Computed values

Pd5Mn2Sb (space group I4/mmm); LDA (remark: not the ground state; doubtful: it includes the strain energy of another functional's geometry); formation energy from the elements -0.16 eV per atom
Ga2ZnY3 (space group I4/mmm, no. 139), I4/mmm ordering, 56% unlike pairs; GGA-PBEsol; formation energy from the elements -0.57 eV per atom
Y2GaAl (space group P4/mmm); HSE (remark: doubtful: it includes the strain energy of another functional's geometry); formation energy from the elements -0.57 eV per atom
wurtzite-stannite HgCu2GeS4 (space group Pmn21, no. 31); HSE; formation energy from the elements -0.40 eV per atom
PbSiCSn (space group Pmm2, no. 25); HSE (remark: doubtful: it includes the strain energy of another functional's geometry); formation energy from the elements 0.71 eV per atom
SnAl7Ir2Ba2 (space group P2/m, no. 10); r²SCAN; formation energy from the elements -0.50 eV per atom
Ni7W (space group P-6m2, no. 187); HSE (remark: doubtful: a missing or small moment may come from starting with too little spin, or none); formation energy from the elements 0.20 eV per atom
C4H4Cl2HgN2 (space group C2/c); HSE06+D3(BJ); formation energy from the elements -0.12 eV per atom
RuSrBa2Se6 (space group R-3, no. 148); MACE-MPA-0 (machine-learned potential); formation energy from the elements -1.11 eV per atom
Pd3Ge4 (space group C2/m, no. 12); r²SCAN; formation energy from the elements -0.26 eV per atom
BiTaNa2S6 (space group R-3, no. 148); SOGGA (remark: doubtful: it includes the strain energy of another functional's geometry); formation energy from the elements -0.54 eV per atom
Co2YGe2 (space group I4/mmm, no. 139); HSE; formation energy from the elements -0.47 eV per atom
Pd3MgNb6 (space group Amm2, no. 38); r²SCAN; formation energy from the elements -0.21 eV per atom
AlNi2Mg (space group P63/mmc, no. 194); HSE; formation energy from the elements -0.35 eV per atom
cesium tribromide (CsBr3) (space group R-3m, no. 166); LDA (remark: doubtful: it includes the strain energy of another functional's geometry); formation energy from the elements -1.19 eV per atom [experiment: CsBr3 (Pnma): formation enthalpy -432.6 kJ/mol (298.15 K, National Bureau of Standards evaluation of measurements)]
ordered Mg0.2Cd0.8O (space group I4/m, no. 87); HSE; formation energy from the elements -1.37 eV per atom
Al6CuAgCo2 (space group P3m1, no. 156); GGA-PBEsol; formation energy from the elements -0.30 eV per atom
RbCuFeTe2 (space group I-4m2); MS-PBEl (remark: not the ground state; doubtful: it includes the strain energy of another functional's geometry); formation energy from the elements -0.38 eV per atom
Cu5Mn (space group Cmmm, no. 65); r²SCAN; formation energy from the elements -0.01 eV per atom
Ru2CrY2 (space group Immm, no. 71); r²SCAN; formation energy from the elements -0.15 eV per atom
FePtNi4 (space group Cmmm); SevenNet-0 (machine-learned potential); formation energy from the elements -0.06 eV per atom
AuV2 (space group C2/m, no. 12); SevenNet-0 (machine-learned potential); formation energy from the elements -0.08 eV per atom
SnCu2MgS4 (space group P-42m, no. 111); SOGGA; formation energy from the elements -0.59 eV per atom
Ni2Ru2Al5Si3 (space group Fmm2); GGA-PBEsol; formation energy from the elements -0.44 eV per atom
AlCoPtMn (space group F-43m, no. 216); r2SCAN+rVV10; formation energy from the elements -0.73 eV per atom
CrZr4C2N3 (space group I4mm, no. 107); HSE (remark: not the ground state; doubtful); formation energy from the elements -1.24 eV per atom
Pb3Ge6C (space group R3m, no. 160); r²SCAN (remark: doubtful: it includes the strain energy of another functional's geometry); formation energy from the elements 0.48 eV per atom
CaTlF3 (space group Pm-3m, no. 221); r²SCAN (remark: doubtful: two programs disagree under PBEsol); formation energy from the elements -3.27 eV per atom
Pb4SnS3Se2 (space group I4/mmm, no. 139); r²SCAN; formation energy from the elements -0.62 eV per atom
VW2Se6 (space group P-31m); BEEF-vdW; formation energy from the elements -0.39 eV per atom
ZnGe2O5 (space group P-1, no. 2); GGA-PBEsol; formation energy from the elements -1.67 eV per atom
Al4Ga2As3Sb3 (space group P3m1, no. 156); HSE (remark: doubtful: it includes the strain energy of another functional's geometry); formation energy from the elements -0.37 eV per atom